* Fe2NiAl (space group F-43m): DFT-PBE highest magnetic moment on any atom 2.63 Bohr magnetons, saturation magnetisation μ_0M_s 1.19 T, magnitude of the spin polarisation P at the Fermi energy 2 %, energy of the lowest non-ferromagnetic order relative to the ferromagnetic state 79 meV per magnetic atom [experiment: saturation moment per atom = 1.115 μB (inverse Heusler, Hg2CuTi type, SQUID magnetometry)]
* La2CrVO6 (space group P2_1/c): DFT-HSE06 highest magnetic moment on any atom 2.41 Bohr magnetons, saturation magnetisation μ_0M_s 0.00 T, energy of the lowest non-ferromagnetic order relative to the ferromagnetic state -32 meV per magnetic atom
* Li2Ca6Fe2N5 (space group C2/m): DFT-r2SCAN highest magnetic moment on any atom 2.31 Bohr magnetons, saturation magnetisation μ_0M_s 0.00 T, energy of the lowest non-ferromagnetic order relative to the ferromagnetic state -158 meV per magnetic atom
* Gd2Ru5Ga9 (space group I4/mmm): DFT-r2SCAN highest magnetic moment on any atom 7.07 Bohr magnetons, saturation magnetisation μ_0M_s 0.00 T, magnitude of the spin polarisation P at the Fermi energy 0.0 %, energy of the lowest non-ferromagnetic order relative to the ferromagnetic state -10 meV per magnetic atom
* LiCrTiO4 (lithium chromium titanate) (space group Imma): r²SCAN+U highest magnetic moment on any atom 2.41 Bohr magnetons, saturation magnetisation μ_0M_s 0.00 T, energy of the lowest non-ferromagnetic order relative to the ferromagnetic state -22 meV per magnetic atom
* K2CoO2 (space group Ibam): DFT-r2SCAN highest magnetic moment on any atom 2.31 Bohr magnetons, saturation magnetisation μ_0M_s 0.00 T, energy of the lowest non-ferromagnetic order relative to the ferromagnetic state -35 meV per magnetic atom
* CsMnF4 (space group P4/mbm): r²SCAN+U (remark: the magnetic order is undecided) highest magnetic moment on any atom 3.30 Bohr magnetons, saturation magnetisation μ_0M_s 0.46 T, energy of the lowest non-ferromagnetic order relative to the ferromagnetic state 0.0 meV per magnetic atom [experiment: CsMnF4 (P4/n): ordered moment = 4 μB (for Mn, 2.2 K, neutron powder diffraction)]
* MnPtBe (space group P6_3/mmc): DFT-r2SCAN highest magnetic moment on any atom 3.82 Bohr magnetons, saturation magnetisation μ_0M_s 0.00 T, magnitude of the spin polarisation P at the Fermi energy 0.0 %, energy of the lowest non-ferromagnetic order relative to the ferromagnetic state -47 meV per magnetic atom
* RbK2NpO4 (space group P4/mmm): DFT-r2SCAN (remark: the magnetic order is undecided) highest magnetic moment on any atom 1.26 Bohr magnetons, saturation magnetisation μ_0M_s 0.00 T, magnitude of the spin polarisation P at the Fermi energy 0.0 %
* Han purple (BaCuSi2O6) (space group I4/mmm): DFT-r2SCAN highest magnetic moment on any atom 0.67 Bohr magnetons, saturation magnetisation μ_0M_s 0.00 T, energy of the lowest non-ferromagnetic order relative to the ferromagnetic state -7 meV per magnetic atom
* MnTeO5 (space group P-1): r²SCAN+U highest magnetic moment on any atom 2.49 Bohr magnetons, saturation magnetisation μ_0M_s 0.00 T, energy of the lowest non-ferromagnetic order relative to the ferromagnetic state -1 meV per magnetic atom
* Cd2FeOCl5 (space group P2/m): r²SCAN+U highest magnetic moment on any atom 3.57 Bohr magnetons, saturation magnetisation μ_0M_s 0.00 T, energy of the lowest non-ferromagnetic order relative to the ferromagnetic state -327 meV per magnetic atom
* HfFe6Ga6 (space group C2/m): DFT-r2SCAN highest magnetic moment on any atom 2.60 Bohr magnetons, saturation magnetisation μ_0M_s 0.88 T, magnitude of the spin polarisation P at the Fermi energy 19 %, energy of the lowest non-ferromagnetic order relative to the ferromagnetic state 57 meV per magnetic atom
* guyanaite (chromium oxyhydroxide) (space group Pmn2_1): r²SCAN+U highest magnetic moment on any atom 2.41 Bohr magnetons, saturation magnetisation μ_0M_s 0.00 T, energy of the lowest non-ferromagnetic order relative to the ferromagnetic state -3 meV per magnetic atom
* BaMn2O4 (space group Pbcm): r²SCAN+U+rVV10 highest magnetic moment on any atom 3.30 Bohr magnetons, saturation magnetisation μ_0M_s 0.25 T, energy of the lowest non-ferromagnetic order relative to the ferromagnetic state -42 meV per magnetic atom
* KCu2MnO6 (space group Cmcm): r²SCAN+U highest magnetic moment on any atom 2.63 Bohr magnetons, saturation magnetisation μ_0M_s 0.00 T, magnitude of the spin polarisation P at the Fermi energy 100 %, energy of the lowest non-ferromagnetic order relative to the ferromagnetic state -59 meV per magnetic atom